Calculated properties

Compound, Symmetry, System, Theory, Result, measured
NaCl-type SrS, -, "(111) biaxial strain, ε = +4.5%", GGA-PBEsol, cell parameter a 6.076 angstrom; crystallographic density D_x 3.559 g/cm^3; mean NN distance 3.038 angstrom; shortest S–neighbor distance in the first coordination shell 3.038 angstrom; longest S bond length in the first coordination shell 3.038 angstrom; strain perpendicular to the (111) plane -3.790 %, "unstrained SrS (Fm-3m): a = 6.02 Å (298 K); unstrained SrS (NaCl type, Fm-3m): density 3.7 g/cm³"
D022 NbAl3, -, -1% strain applied along the [110] axis, GGA-PBEsol, cell parameter a 3.806 angstrom; lattice parameter c 8.582 angstrom; crystallographic density D_x 4.644 g/cm^3; mean NN distance 2.677 angstrom; shortest Al–neighbor distance in the first coordination shell 2.677 angstrom; longest Al bond length in the first coordination shell 2.868 angstrom, "unstrained NbAl3 (DO22, I4/mmm): density 4.5 g/cm³ (approximate); unstrained NbAl3 (I4/mmm): a = 3.841, c = 8.641 Å"
ScInN2, R-3m, -1.2% biaxial strain in the (10-10) plane, GGA-PBEsol, cell parameter a 3.258 angstrom; lattice parameter c 15.37 angstrom; crystallographic density D_x 6.688 g/cm^3; mean NN distance 2.240 angstrom; shortest N–neighbor distance in the first coordination shell 2.220 angstrom; longest N bond length in the first coordination shell 2.330 angstrom, -
AlBNP, R3m, -, PBE+D3(BJ), cell parameter a 3.152 angstrom; lattice parameter c 15.85 angstrom; crystallographic density D_x 3.025 g/cm^3; mean NN distance 1.764 angstrom; shortest N–neighbor distance in the first coordination shell 1.591 angstrom; longest N bond length in the first coordination shell 1.591 angstrom, -
Li3Sb, Fm-3m, at 3 GPa, r²SCAN, cell parameter a 6.368 angstrom; crystallographic density D_x 3.667 g/cm^3; mean NN distance 2.758 angstrom; shortest Li–neighbor distance in the first coordination shell 2.758 angstrom; longest Li bond length in the first coordination shell 2.758 angstrom; volumetric change -7.316 %, "Li3Sb (β, Fm-3m) at ambient pressure: density 3.29 g/cm³; Li3Sb (β, cF16, Fm-3m) at ambient pressure: a = 6.57 Å"
BaCu2Se2, "I4/mmm, No. 139", -, GGA-PBEsol, cell parameter a 3.989 angstrom; lattice parameter c 12.94 angstrom; crystallographic density D_x 6.810 g/cm^3; mean NN distance 2.648 angstrom, "a = 4.04, c = 13.185 Å (diffraction)"
rock-salt BaO, Fm-3m, -, GGA-PBEsol, cell parameter a 5.489 angstrom; crystallographic density D_x 6.158 g/cm^3; mean NN distance 2.745 angstrom; shortest Ba–neighbor distance in the first coordination shell 2.745 angstrom; longest Ba bond length in the first coordination shell 2.745 angstrom, "a = 5.53 Å (rock salt), density 5.992 g/cm³"
HfZrTiN3, "I4mm, No. 107", -, GGA-PBEsol, cell parameter a 3.141 angstrom; lattice parameter c 13.33 angstrom; crystallographic density D_x 9.076 g/cm^3; mean NN distance 2.170 angstrom, -
theta-TaN, -, +1.5% strain applied along the [0001] axis, r²SCAN, cell parameter a 2.929 angstrom; lattice parameter c 2.928 angstrom; crystallographic density D_x 14.88 g/cm^3; mean NN distance 2.237 angstrom; shortest Ta–neighbor distance in the first coordination shell 2.237 angstrom; longest Ta bond length in the first coordination shell 2.237 angstrom, "unstrained TaN (WC type, P-6m2): a = 2.936, c = 2.886 Å; unstrained TaN (phase not stated): density 14.1 g/cm³ (X-ray density)"
NaNCO, R3m, +1.5% biaxial strain in the (0001) plane, r²SCAN, cell parameter a 3.614 angstrom; lattice parameter c 14.97 angstrom; crystallographic density D_x 1.912 g/cm^3; mean NN distance 1.507 angstrom; shortest N–neighbor distance in the first coordination shell 1.187 angstrom; longest N bond length in the first coordination shell 1.187 angstrom, "unstrained NaNCO (F5_1 type, R3m): density 1.937 g/cm³; unstrained NaNCO (R3m): a = 3.576, c = 15.1 Å"
LiIrGa2, Fm-3m, at 3 GPa, GGA-PBEsol, cell parameter a 5.976 angstrom; crystallographic density D_x 10.54 g/cm^3; mean NN distance 2.588 angstrom; shortest Ga–neighbor distance in the first coordination shell 2.588 angstrom; longest Ga bond length in the first coordination shell 2.588 angstrom; volumetric change -1.980 %, "LiIrGa2 (Fm-3m) at ambient pressure: a = 6.032 Å (295 K, powder X-ray diffraction)"
soda niter (NaNO3), -, -, GGA-PBEsol, cell parameter a 5.113 angstrom; lattice parameter c 16.44 angstrom; crystallographic density D_x 2.275 g/cm^3; mean NN distance 1.488 angstrom; mean bond length at the Na site for 6-fold coordination 2.395 angstrom, "a = 5.07, c = 16.822 Å, density 2.3 g/cm³ (298 K)"